Task: estimate the PBEsol result for tetragonal RuAl₃ intermetallic (P4₂/mnm, No. 136) (remark: doubtful: the gap is so narrow that the bands may be crossed or inverted).
Answer: theoretical smallest direct gap 0.724 eV

Task: estimate the r2SCAN result for a neutral S vacancy (next to 4 Zn) in tetragonal MgZn₂S₃ (magnesium zinc sulfide) (I4̄m2, No. 119) (30-atom simulation cell).
Answer: mean outward shift of the defect site's first shell of neighbours -0.240 Å and largest shift of a host atom 0.508 Å

Task: estimate the vdW-DF3-opt2 result for the (112̄0) face of rhombohedral La₄N₂O (R3̄m, No. 166) (t_film = 9.1 Å).
Answer: work function 2.84 eV

Task: estimate the r2SCAN result for the (112̄0) face of trigonal Ir₂Co₃Ag intermetallic (P3m1, No. 156) (t_film = 8.0 Å).
Answer: surface energy 2.16 J/m2

Q: What does r2SCAN give for a sheet of trigonal TiSnPtSe₆ (titanium tin platinum selenide) (P312, No. 149) (1L)?
A: The hole mass (harmonic mean over directions) is 0.278 m_e.

Q: What does HSE06 give for S substituting for Se in MoCu3Se4 (P-43m) (1 in 16) (remark: doubtful: the cells may be in different spin or electronic states, so their differences needn't come from the stated change)?
A: The density of states within about 0.4 eV of the Fermi level is 0.522 states/eV per atom.

Task: estimate the AM05 result for hexagonal LaInAl intermetallic (P6̄m2, No. 187) (remark: doubtful: it includes the strain energy of another functional's geometry).
Answer: energy of formation -0.47 eV/atom

Task: estimate the r2SCAN result for a Sb-for-Te substitution (site 5 of 6) in trigonal MgZn₅Te₆ (magnesium zinc telluride) (P3m1, No. 156) (1 out of 18).
Answer: substitution energy 1.72 eV

Task: estimate the HSE06+D3 result for trigonal AlAsSiS (P3m1, No. 156).
Answer: lattice constant a 3.628 Å, lattice constant c 8.018 Å, density 2.945 g/cm³, mean distance to the nearest neighbour 2.338 Å and mean spacing of the layers 8.018 Å

Q: What does HSE06 give for the (112̄0) face of rhombohedral MgAgCl₃ (magnesium silver chloride) (R3̄, No. 148) (t_film = 13.0 Å)?
A: The ionization energy is 7.92 eV.

Q: What does HSE06 give for orthorhombic GaB₄P₅ (Imm2, No. 44)?
A: The theoretical widest gap near the Fermi level is 0.953 eV and the theoretical gap between filled and empty levels is 0.953 eV.

Q: What does SG4 give for the (1 0 0) face of tetragonal AgCu₃ intermetallic (P4/nmm, No. 129) (t_film = 8.2 Å)?
A: The work function is 4.31 eV.

Task: estimate the PBEsol result for a neutral N vacancy (next to 2 Y and 4 Zr) in YZr3N4 (Cmmm) (32-atom cell, from the pure elements).
Answer: defect formation energy 3.80 eV

Task: estimate the N12 result for Co2FeSi (Fm-3m) (remark: doubtful).
Answer: spin polarisation near the Fermi level -68.42 %

Task: estimate the r2SCAN result for a neutral Zr-on-Sc antisite (site 1 of 2) in rhombohedral Sc₂PbZrO₆ (scandium lead zirconium oxide) (R3, No. 146) (70-atom simulation cell).
Answer: net spin moment of the cell 1 μB and largest spin moment on one atom 0.144 μB

Q: What does r2SCAN give for orthorhombic Cu₂O (dicopper oxide) (Cmcm, No. 63)?
A: The energy of formation is -0.39 eV/atom.
In the lab, Cu2O (cubic, Pn-3m) shows a formation enthalpy of -168.6 kJ/mol.

Task: estimate the PBEsol result for the (1 1 0) face of cubic FrAt (francium astatide) (Pm3̄m, No. 221) (t_film = 9.9 Å).
Answer: ionization energy 4.70 eV

Task: estimate the DD-RSH-CAM result for CuCNS (P63mc).
Answer: theoretical widest gap near the Fermi level 4.427 eV and theoretical gap between filled and empty levels 4.427 eV
In experiments on it, the band gap is 3.6 eV.

Q: What does r²SCAN+D3(BJ) give for a neutral Te vacancy (site 2 of 3) in trigonal Ga₄Al₄Te₃Se₅ (P3m1, No. 156) (48-atom cell, μ_i = μ_i(pure element))?
A: The defect formation energy is 2.19 eV.

Q: What does OFR2 give for Ni3Si (Pm-3m)?
A: The density of states within about 0.4 eV of the Fermi level is 0.619 states/eV per atom.

Q: What does MACE-MPA-0 (machine-learned potential) give for the (1 0 0) face of tetragonal CaMgGa₃ intermetallic (I4̄m2, No. 119) (t_film = 8.5 Å)?
A: The surface energy is 0.75 J/m2.

Q: What does TM give for an Al-for-Ga substitution in hexagonal Au₂Ga₂Sn intermetallic (P6₃/mmc, No. 194) (1 out of 12)?
A: The density of states within about 0.4 eV of the Fermi level is 0.313 states/eV per atom.

Q: What does optPBE-vdW give for TaNb3S8 (R3m) (remark: doubtful: the cells may differ in a second way, such as a distortion that only some of them made, so their differences needn't come from the stated change)?
A: The density of states within about 0.4 eV of the Fermi level is 0.677 states/eV per atom and the energy of mixing from TaS2 and NbS2 in the R3m structure is -3.579 meV/atom.

Q: What does r2SCAN give for a neutral Cu vacancy (site 2 of 2) in Ag3Cu4 (R3) (28-atom cell, Ag-rich)?
A: The defect formation energy is 0.98 eV.

Task: estimate the HSE06 result for a Ti-for-Ca substitution in tetragonal CaNiAsN (P4/nmm, No. 129) (1 out of 8).
Answer: density of states within about 0.4 eV of the Fermi level 0.269 states/eV per atom

Q: What does r2SCAN give for a neutral In vacancy (site 1 of 3) in monoclinic In₆P₅As (C2, No. 5) (36-atom cell, μ_i = μ_i(pure element)) (remark: doubtful)?
A: The defect formation energy is 4.79 eV.

Task: estimate the HSE06 result for the (11-20) surface of TlPtAsO6 (P312) (7.6 Å film).
Answer: theoretical band gap 1.64 eV

Q: What does r2SCAN give for tetragonal CrMo₅Ge₂ (chromium molybdenum germanide) (P4̄m2, No. 115)?
A: The volume is 14.6 Å³/atom.

Task: estimate the r²SCAN+rVV10 result for rhombohedral Sr₄SnO₆ (strontium tin oxide) (R3̄c, No. 167).
Answer: theoretical widest gap near the Fermi level 3.751 eV and theoretical gap between filled and empty levels 3.751 eV

Task: estimate the TPSS result for an Ag-for-Ru substitution in tetragonal CaRuRhC₂ (calcium ruthenium rhodium carbide) (I4̄m2, No. 119) (1 out of 5).
Answer: density of states within about 0.4 eV of the Fermi level 0.308 states/eV per atom

Task: estimate the WC result for tetragonal LaCoSb₂ (lanthanum cobalt antimonide) (P4/nmm, No. 129) (remark: doubtful: it includes the strain energy of another functional's geometry).
Answer: energy of formation -0.63 eV/atom

Q: What does r2SCAN give for a Sr-for-K substitution in rhombohedral Rb₂KAg₃Sb₂ (rubidium potassium silver antimonide) (R3̄m, No. 166) (1 out of 4)?
A: The lattice constant a is 6.331 Å, the lattice constant c is 22.59 Å, the mean distance from the doped site to its 18 nearest neighbours is 4.097 Å and the change in volume per atom is -2.467 %.